RbHSO₄ in P1, No. 1 by HSE06 hybrid DFT → calculated band-gap energy 7.09 eV
natrite (Na₂CO₃) by HSE06 hybrid DFT → calculated band-gap energy 5.79 eV
perite PbBiO₂Cl by G0W0 with spin-orbit coupling → calculated band-gap energy 3.17 eV [experimental value: optical gap 2.45 eV (at an unstated temperature, by diffuse reflectance, on a powder)]
SrSnP in P4/nmm, No. 129 by r2SCAN meta-GGA → calculated band-gap energy 0.00 eV [experimental value: band gap 0 eV (a metal, no gap)]
LiV2Os in F-43m by r2SCAN meta-GGA → calculated band-gap energy 0.00 eV
VBe₁₂ in I4/mmm, No. 139 by r2SCAN meta-GGA → calculated band-gap energy 0.00 eV [experimental value: band gap 0 eV (a metal, no gap)]
Bi₃SI₃ in P2₁/m, No. 11 by HSE06 hybrid DFT → calculated band-gap energy 1.30 eV
Li₃AgCr₂O₈ in C2, No. 5 by HSE06 hybrid DFT → calculated band-gap energy 2.77 eV
LaCuZnSbP in P3m1, No. 156 by DFT (PBE) → calculated band-gap energy 0.10 eV
Ra2LuBiO6 in Fm-3m by HSE06 hybrid DFT → calculated band-gap energy 3.34 eV
CuP₂ in P2₁/c, No. 14 by HSE06 hybrid DFT → calculated band-gap energy 1.53 eV [experimental value: band gap 1.51 eV (optical absorption edge at room temperature)]
SrHgO₂ in R3̄m, No. 166 by DD-r2SCANH with spin-orbit coupling → calculated band-gap energy 5.15 eV
Mg₂AsI in P3m1, No. 156 by HSE06 hybrid DFT → calculated band-gap energy 2.40 eV
PtCuSb in F-43m by r2SCAN meta-GGA → calculated band-gap energy 0.00 eV
Na3SeF in Pm-3m by HSE06+D3 → calculated band-gap energy 3.60 eV
CuZnSeBr in Pmmn by HSE06 hybrid DFT → calculated band-gap energy 1.29 eV
Cs₂MoO₂S₂ in C2/c, No. 15 by HSE06 hybrid DFT → calculated band-gap energy 3.07 eV
CsNaH2 in P4/nmm, start: r²SCAN by GW (G0W0@r2SCAN) → calculated band-gap energy 5.25 eV
KInO2 in R-3m by DD-r2SCANH with spin-orbit coupling → calculated band-gap energy 5.04 eV
Zn3ONBr in P3m1 by r2SCAN+rVV10 → calculated band-gap energy 0.00 eV
2H-PbI₂, start: r²SCAN by GW (G0W0@r2SCAN) → calculated band-gap energy 3.49 eV [experimental value: band gap 2.53 eV (2H)]
MgH₂ in R3, No. 146 by GW (G0W0@r2SCAN) → calculated band-gap energy 6.58 eV
CdNiBr₄ in R3̄m, No. 166 by HSE06 hybrid DFT → calculated band-gap energy 3.50 eV
RaGaGe₃H in R3m, No. 160 by r2SCAN meta-GGA → calculated band-gap energy 0.00 eV
AgPbBr₃ in R3c, No. 161 by DD-r2SCANH with spin-orbit coupling → calculated band-gap energy 3.25 eV
Li2CrO3 in C2/m by HSE06 hybrid DFT → calculated band-gap energy 2.56 eV
Na₃PO₃S in R3c, No. 161 by HSE06 hybrid DFT → calculated band-gap energy 5.55 eV
WAs2Te2 in P3m1 by r2SCAN+rVV10 → calculated band-gap energy 0.79 eV
RbMgH3 in Pm-3m by HSE06 hybrid DFT → calculated band-gap energy 3.24 eV
KP8 in P2/c by HSE06 hybrid DFT → calculated band-gap energy 2.20 eV
BaSrPd₂H₄ in P4/mmm, No. 123 by r2SCAN meta-GGA → calculated band-gap energy 0.00 eV
As4OS4 in C2/c by HSE06 hybrid DFT → calculated band-gap energy 2.27 eV